At the r2SCAN meta-GGA level, K2SbNbO6 (space group Fm-3m) (remark: doubtful) shows a hole mass (harmonic mean over directions) of 1.411 m_e. At the SCAN level, LiH (space group Fm-3m) shows a volume of 8.1 Å³/atom. In the lab, it shows a volume of 8.16 Å³/atom (diffraction). According to r2SCAN meta-GGA, rock-salt ZrN (space group Fm-3m) has a density of states within about 0.2 eV of the Fermi level of 0.327 states/eV per atom, a mean Fermi velocity of 10.39 10⁵ m/s, a shear modulus (Hill average) of 157.5 GPa, a Young's modulus (Hill average) of 394.3 GPa, an elastic constant C11 of 562.3 GPa and an elastic constant C12 of 115.9 GPa. When ZrN (Fm-3m) is measured, the shear modulus is 153 GPa (rock salt, average shear modulus), the Young's modulus is 510 GPa (fcc), the C11 is 471 GPa (rock salt) and the C12 is 88 GPa (rock salt). At the r2SCAN meta-GGA level, HfZrO4 (space group Pmmn) (-1.5% biaxial strain in the (001) plane) shows a volume of 10.9 Å³/atom. At the vdW-DF-cx level, Na2NiO2 (space group No. 11) shows a formation energy of -1.27 eV/atom. According to GGA-PBEsol, Al8NAs4Sb3 (space group No. 156) (under 0.5 GPa pressure) has a change in volume of -0.741 %. According to GFN1-xTB (tight binding), In3GaN4 (space group No. 186) (+2% biaxial strain parallel to (10-10), zero out-of-plane strain) has an energy relative to the unstrained cell of 7.367 meV/atom and a mean in-plane stress, positive in tension of 3.521 GPa. According to HSE06 hybrid DFT, Hf3TiO8 (space group P-4m2) (on the lattice of Hf3ZrO8) has a computed band gap of 3.69 eV. At the r2SCAN meta-GGA level, CuAlCl4 (space group P2/m) (+2.4% uniaxial strain along [100], other dimensions held) (remark: doubtful: it includes the strain energy of another functional's geometry) shows an energy relative to the unstrained cell of -2.005 meV/atom. According to HSE06+SOC, an isolated sheet of SnSSe (remark: doubtful) has an ionization potential of 6.80 eV. According to MACE-MPA-0 (machine-learned potential), W4Ta3 (space group No. 12) has a lowest optical phonon at the zone centre (negative if imaginary) of 131.8 cm⁻¹. At the GGA-PBEsol level, GdScTe2 (space group No. 166) shows a mean Fermi velocity of 3.002 10⁵ m/s and a largest spin moment on one atom of 6.676 μB. According to GGA-PBE, SnGeSiS6 (space group No. 9) has an electron effective mass of 0.57 m_e. At the SevenNet-0 (machine-learned potential) level, Pb3S2Se (space group No. 139) shows a volume of 28.1 Å³/atom. According to GGA-PBEsol, Sr2SnS4 (space group Ama2) (-1.2% biaxial strain in the (010) plane) has an electron effective mass of 0.42 m_e. At the PBE+D3(BJ) level, beta-NaS (space group No. 194) (biaxially strained by +1% in the (0001) plane) shows an electron effective mass of 0.53 m_e. At the GGA-PBEsol level, Mg2FeVO6 (space group No. 123) shows a formation energy of -1.95 eV/atom. At the GGA-PBE level, VTaSi2 (space group Pmmm) shows a lowest optical phonon at the zone centre (negative if imaginary) of -117.3 cm⁻¹. According to MACE-MPA-0 (machine-learned potential), MgZnO2 (space group No. 40) has a volume of 12.8 Å³/atom. According to GGA-PBE, Na2TaNbO6 (space group P4/m) (remark: without LO-TO splitting) has a highest zone-center phonon of 867 cm-1. According to AM05, B2 WMo (space group Pm-3m) (started as CsCl type) has a density of states within about 0.2 eV of the Fermi level of 0.537 states/eV per atom, a shear modulus (Hill average) of 145.3 GPa, a Young's modulus (Hill average) of 376.2 GPa, an elastic constant C11 of 530.5 GPa, an elastic constant C12 of 192.4 GPa and an elastic constant C44 of 131.3 GPa. At the PBEsol+D3(BJ) level, CuSe (space group No. 186) (remark: doubtful: it includes the strain energy of another functional's geometry) shows an energy relative to the P63/mmc structure of 16.35 meV/atom. At the MACE-MPA-0+D3(BJ) (machine-learned potential) level, Ga3P2As (space group No. 119) shows a formation energy of -0.38 eV/atom. At the rev-vdW-DF2 level, MoReS2Te2 (space group No. 31) shows a formation energy of -0.39 eV/atom.